formula, symmetry, case, functional, result, experiment
cubic perovskite SrTiO₃, -, "nitrogen at the oxygen position, 1-in-24 replacement", GGA-PBE, lattice constant a 3.941 Å; mean distance from the doped site to its 2 nearest neighbours 1.975 Å; change in volume per atom 0.547 %, -
Hg₂ZnTe₃ (mercury zinc telluride), C2, -, r²SCAN, lattice constant a 7.397 Å; lattice constant b 4.869 Å; lattice constant c 10.33 Å, -
Li5Sn2, R-3m, -, r²SCAN, lattice constant a 4.700 Å; lattice constant c 19.62 Å, "a = 4.74, c = 19.83 Å (single crystal, X-ray diffraction)"
W₃GeSi₅, Fmm2, -, GGA-PBEsol, lattice constant a 4.561 Å; lattice constant b 13.68 Å; lattice constant c 7.885 Å; density 10.32 g/cm³; mean distance to the nearest neighbour 2.596 Å; shortest distance between two atoms 2.581 Å, -
Ga₆Al₂PAs₇, P3m1, -, GGA-PBEsol, lattice constant a 3.975 Å; lattice constant c 26.19 Å, -
AuBe, P213, "In substituting for Au, 12.5% In", GGA-PBEsol, lattice constant a 4.702 Å; mean distance from the doped site to its 7 nearest neighbours 2.728 Å; change in volume per atom 2.865 %, -
Ga5AlAs6, P3m1, "Zn substituting for Ga (site 3 of 5), 1 in 20", GGA-PBEsol, lattice constant a 4.020 Å; lattice constant c 19.68 Å; mean distance from the doped site to its 4 nearest neighbours 2.424 Å; change in volume per atom -0.233 %, -
W3MoSe8, P-6m2, -, PBE+D3(BJ), lattice constant a 3.279 Å; lattice constant c 25.55 Å, -
InGa₃Sb₄ (indium gallium antimonide), Amm2, -, GGA-PBE, lattice constant a 4.463 Å; lattice constant b 8.935 Å; lattice constant c 12.62 Å, -
CaZrPt6, P4/mmm, -, GGA-PBE, lattice constant a 4.073 Å; lattice constant c 8.135 Å, -
In₂AlP₂Sb, Imm2, -, GGA-PBEsol, lattice constant a 4.192 Å; lattice constant b 4.236 Å; lattice constant c 17.88 Å; density 4.606 g/cm³; mean distance to the nearest neighbour 2.528 Å; shortest distance between two atoms 2.434 Å, -
half-Heusler TiCoSb, F-43m, -, r²SCAN, lattice constant a 5.853 Å, "a = 5.883 Å (C1b half-Heusler, X-ray powder diffraction)"
hexagonal CrSi₂, -, -, GGA-PBE, lattice constant a 4.405 Å; lattice constant c 6.361 Å; density 5.042 g/cm³; mean distance to the nearest neighbour 2.471 Å; shortest distance between two atoms 2.470 Å, "a = 4.42, c = 6.35 Å (C40), density = 5 g/cm³ (hexagonal, theoretical density)"
LaIrSi3, I4mm, "Ag substituting for Ir, 1 in 5", r²SCAN, lattice constant a 4.328 Å; lattice constant c 9.813 Å; mean distance from the doped site to its 5 nearest neighbours 2.543 Å; change in volume per atom 1.340 %, -
Ti₂CoNi₃Si₆ (titanium cobalt nickel silicide), Amm2, -, GGA-PBEsol, lattice constant a 3.833 Å; lattice constant b 11.05 Å; lattice constant c 7.699 Å, -
RuWO5, Amm2, "N substituting for O (next to 2 W), under +0.75% of biaxial strain in the (100) plane (on the ordered crystal's own axes), 10% N", GGA-PBEsol, lattice constant a 3.703 Å; lattice constant b 3.933 Å; lattice constant c 12.37 Å; mean distance from the doped site to its 2 nearest neighbours 1.845 Å; change in volume per atom -0.575 %, -